Calculated properties

Au2HgGeS4 in I-42m / optPBE-vdW / formation enthalpy -0.1 eV/atom
CaMnAs in P4/nmm, at 4.5 GPa / BLYP / total magnetic moment per atom 0.8 μB per atom
WSCl4 (tungsten thiotetrachloride) in P-1 / rev-vdW-DF2 / median energy of optical excitations 4.102 eV
Ba2Au4Zn3Ga in P-4m2 / r2SCAN+D4 / calculated energy band gap 0.0 eV
WMo3S4Se2Te2 in P3m1, P3m1 chemical order, 4% hetero-pairs / rev-vdW-DF2 / formation enthalpy -0.7 eV/atom
Hg3S2Se in P6_3mc, under biaxial strain of +1% in the (0001) plane / MS0 / volume per atom 27 Å³ per atom
Ba2SrCl6 in P-62m, on the lattice of Ba2SrBr6 / DD-RSH-CAM / calculated E_g^dir 7.250 eV
C4H4FN3O in P2_1/c, under 2 GPa / r2SCAN+D3(BJ) / volume per atom 8 Å³ per atom; vs expt.: C4H4FN3O (P21/c) at ambient pressure: volume 9.46 Å³/atom (150 K, diffraction)
La2FeTe in R-3m, at the lattice parameters of La2GaTe / GGA-PBEsol / density of states within about 0.2 eV of the Fermi energy 1.582 states/eV per atom / mean Fermi speed 1.969 10⁵ m/s / spin polarisation near the Fermi level -54.62 % / G_H 8.91 GPa / Hill-averaged Young's modulus 24.53 GPa / second-order elastic constant C11 52.58 GPa
C7H7NO3Te in P-1 / HSE06+D3 / calculated E_g^dir 2.695 eV
Gd2C (digadolinium carbide) in R-3m / GGA-PBEsol / second-order elastic constant C12 37.08 GPa / second-order elastic constant C13 21.14 GPa / second-order elastic constant C33 69.23 GPa / second-order elastic constant C44 10.55 GPa / largest on-site spin moment 7.077 Bohr magnetons / ν_VRH 0.297
FeB-type zirconium monogermanide, under biaxial strain of -2.25% in the (001) plane / GGA-PBEsol / volume per atom 18 Å³ per atom
PbTa2O6 (lead metatantalate) in P4/mmm / GGA-PBEsol / G_H 92.89 GPa / Hill-averaged Young's modulus 243.7 GPa / second-order elastic constant C11 438.7 GPa / second-order elastic constant C12 77.29 GPa / second-order elastic constant C13 126.5 GPa
Y4Au4SiGe3 in Cm, under biaxial strain of -1.2% in the (010) plane / HSE / volume per atom 20 Å³ per atom
C5H4N2O2 in P2_1/m, uniaxial ε_[010] = -3%, ε_⊥ = 0 / HSE06+D3 (remark: doubtful) / average electron effective mass 2.71 m0
Ge5C in Fmmm / r²SCAN / density 5.105 g/cm³ / avg. NN distance r_NN 2.201 angstrom / lattice parameter a 3.858 angstrom / unit-cell edge length b 9.354 angstrom / c-axis length 27.05 angstrom / avg. 1NN shell distance (Ge site) 2.369 angstrom
FeCo3Pt in P21/m, at 12 GPa / PBEsol+DMFT / largest persistent d-electron local moment in the paramagnet 2.099 Bohr magnetons / maximum equal-time d-shell moment 2.535 Bohr magnetons
MnAl2GeO6 in R3 / GW (G0W0 from r2SCAN) / calculated energy band gap 4.5 eV
Ba4Sn3Ge9 in Cm, ε_[001] = +0.8%, uniaxial / HSE03 / density of states within about 0.4 eV of the Fermi energy 0.366 states/eV per atom
HfVPb3S10 in P3m1 / r2SCAN+D3(BJ) / formation enthalpy -0.6 eV/atom
Se (selenium) in C2/c, under 2 GPa / HSEsol / calculated energy band gap 1.0 eV; vs expt.: Se (trigonal) at ambient pressure: band gap 1.8 eV (300 K, direct)
W2RuCo5 in Amm2, ε_[010] = -3%, uniaxial / r2SCAN+rVV10 / density of states within about 0.2 eV of the Fermi energy 0.845 states/eV per atom
Mn2NiSn3 in Cmmm / HSE / volume per atom 20 Å³ per atom
Sn2GePb5 in Amm2 / GGA-PBEsol / density of states within about 0.2 eV of the Fermi energy 0.222 states/eV per atom
Cu4AgAl5 in P4/mmm, ε_[110] = +2.4%, uniaxial / HSE (remark: doubtful) / E_strained − E_unstrained 3.674 meV/atom
Ta6S in P-1 / LDA (remark: doubtful: it includes the strain energy of another functional's geometry) / formation enthalpy -0.3 eV/atom
TiZrVS6 in P3m1, at the lattice parameters of HfZrVS6 / LDA / largest on-site spin moment 1.052 Bohr magnetons
Co4Pt5Cu in P4/mmm, under biaxial strain of +1% in the (001) plane / HISS / density of states within about 0.2 eV of the Fermi energy 0.326 states/eV per atom / spin polarisation near the Fermi level -35.64 % / largest on-site spin moment 2.461 Bohr magnetons
Ge4SeTe3 in Cm / SG4 / lowest zone-center optical phonon frequency (negative if imaginary) 58.69 cm^-1
Pt3Nb2S8 in P-3m1 / rVV10 / volume per atom 26 Å³ per atom
FeZn2 in I4/mmm, ↑↑ spin arrangement / GGA-PBEsol / calculated energy band gap 0.0 eV
Pt2Ni in C2/m / EAM (force field) / volume per atom 13 Å³ per atom